Calculated properties

With r2SCAN+D3(BJ), we obtain for Li3Ga2 (R-3m, #166) a volume of 14.6 Å³ per atom. Experiment gives Li3Ga2 (R-3m) a volume of 15.30 Å³/atom (diffraction).